First-principles data

Calculations on Ti$_{5}$Nb$_{2}$O$_{14}$ (Cmmm) with HSE06 yield a calculated band gap of 0.00 eV.
Calculations on a (010)-oriented surface of Zr$_{3}$Bi$_{2}$Te (Cmcm) with r2SCAN (remark: on (010), O next to Zr, H to Bi and Zr) yield a r2SCAN activation energy for dissociation of adsorbed H$_{2}$O of 0.51 eV and an E$_{TS}$ for H$_{2}$O dissociation in r2SCAN of -0.82 eV.
With r2SCAN, we obtain for a (10$\bar{1}$0)-oriented surface of Cu$_{3}$Sn (P6$_{3}$/mmc) a vacuum work function of 4.48 eV.
Calculations on HgZnSe$_{2}$ (R3m) with r2SCAN yield a formation energy per atom of -0.52 eV atom⁻¹.
With RPA, on RPBE's structures, we obtain for the (001) surface of Pr2Pt6Ga (C2/m) a CO adsorption energy E$_{ads}$ calculated within the random-phase approximation (RPA) of -0.58 eV.
Calculations on CsEr$_{2}$Ag$_{3}$Te$_{5}$ (Cmcm) with r2SCAN+rVV10 yield a shear modulus of 20 GPa and an elastic modulus of 51 GPa.
In experiments on KZnP (P63/mmc), the volume is 24.48 Å³/atom (diffraction). With r2SCAN+rVV10, we obtain for KZnP (P63/mmc) a volume per atom of 23.7 Å³/atom.
With RPBE, we obtain for Nb$_{2}$AuAl$_{3}$ (P6$_{3}$/mmc) (remark: +1.99 eV on another face) a RPBE adsorption energy of H relative to that of S of 1.65 eV.
With r2SCAN, we obtain for Mg$_{6}$PtAg$_{5}$ (Cmmm) a formation energy per atom of -0.33 eV atom⁻¹.
With r2SCAN, we obtain for a (10$\bar{1}$)-oriented surface of HgIn$_{4}$Te$_{3}$ (P2/c) (remark: on (10−1), O next to In, H to Te) a r2SCAN activation energy for dissociation of adsorbed H$_{2}$O of 1.12 eV, a r2SCAN E$_{act}$ for surface dissociation of H$_{2}$O (gas-phase initial state) of 0.72 eV, a r2SCAN dissociative adsorption energy of H$_{2}$O (adjacent fragments) of 0.33 eV and an E$_{TS}$ for H$_{2}$O dissociation in r2SCAN of 0.722 eV.
Calculations on SrGe7N10 (Pc) with r2SCAN yield a hydrogenic donor binding energy of 25.6 meV, a donor Bohr radius of 20.4 Å and a total (electronic + ionic) dielectric constant ε$_{0}$ for screening of a point charge of 14.1.
Calculations on Cu$_{2}$Ge$_{3}$O$_{8}$ (C2/m) with r2SCAN+rVV10 yield a ρ of 5.92 g/cm3, an energy above the convex hull of competing phases of 89 meV/atom and a cohesion energy of 4.80 eV atom⁻¹.
Calculations on a (20$\bar{1}$)-oriented surface of HfTa$_{5}$C$_{5}$ (C2/m) with r2SCAN yield a γ$_{surf}$ of 2.07 J/m2.
With DD-r2SCANH with spin-orbit coupling, we obtain for GaO (Imm2) a calculated band gap of 3.82 eV.
Calculations on P on Sn's site in Cd2SnSiP4 (I-4) with the study of a defect in HSE06 (with r2SCAN's lattice and size correction) yield a donor ionisation energy E$_{C}$ − E$_{D}$ calculated with HSE06 of 0.31 eV, a defect acceptor ionization energy E$_{A}$ − E$_{V}$ calculated with HSE06 of 1.73 eV and a HSE06 depth of the defect's deepest level from the nearer band edge of 0.31 eV.
Calculations on a (01$\bar{1}$)-oriented surface of Ag$_{9}$Ge$_{2}$O$_{8}$(NO$_{3}$) (P1) with r2SCAN (remark: may be polar) yield a γ$_{surf}$ of 0.46 J/m2.